DFT results

formula; symmetry; case; functional; volume [Å³ per atom]; experiment
NaLiS2; P63/mmc; -; PET-OMAD-S (machine-learned potential); 19.0; -
BeNi; Pm-3m; -1.6% biaxial strain in the (001) plane; DFT-PBE; 8.9; -
In2Cr2O7; R-3m; -; PBE+U; 11.3; -
In2Al2PAs3; R3m; -; DFT (LDA); 24.2; -
YInAl6O12; P1; -; SevenNet-l3i5 (machine-learned potential); 11.1; -
Fe2Co2Ni; R3m; -; DFT-PBEsol; 10.7; -
C2TaTi; No. 123; -; WC; 10.5; -
Ta3Ti2C5; C2/m; -1.5% uniaxial strain along [010]; DFT-PBEsol; 10.5; -
Al6NP5; No. 157; biaxially strained by -1.2% in the (0001) plane; GFN1-xTB (tight binding); 19.5; -
Ca2HN; No. 164; -; PW91; 16.4; Ca2HN (Fd-3m): volume = 16.28 Å³/atom (293 K, diffraction)
N3Na; No. 12; at a pressure of 6 GPa; rev-vdW-DF2; 11.8; -
ordered Hf0.5Ti0.5O2; No. 119; at a pressure of 6 GPa; DFT-PBEsol; 12.2; -
FeMnNi2P2; No. 31; biaxially strained by +1% in the (001) plane; DFT-PBEsol; 10.8; -
CHf2NTi4; No. 164; -; DFT-PBE; 15.2; -
KLaNb2O6; No. 123; -; SevenNet-l3i5 (machine-learned potential); 13.6; -
diamond cubic Si; Fd-3m; -; MACE-MPA-0 (machine-learned potential); 20.4; volume = 20.02 Å³/atom (300 K, diffraction)
ordered Mg0.5Zn0.5O; No. 166; biaxially strained by -2% in the (0001) plane; RPBE; 9.9; -
ordered Na0.75Li0.25S; No. 164; biaxially strained by +2.4% in the (0001) plane; SevenNet-l3i5+D3(BJ) (machine-learned potential); 20.1; -
GaN3Sc2; No. 164; biaxially strained by -2.25% in the (0001) plane; DFT-PBE; 10.6; -
CoLi6MnN4; No. 23; biaxially strained by +0.75% in the (001) plane; PET-OMat-S (machine-learned potential); 9.2; -
BeC2Hg2Si; No. 187; -; rev-vdW-DF2; 16.0; -
CoGa5Ti; No. 123; uniaxial [001] strain of -2%; DFT-PBE; 15.4; -
AgPd2Sn; F-43m; -; DFT-PBE; 17.3; -
C2La2Mn17; No. 12; -; DFT-PBE; 12.9; -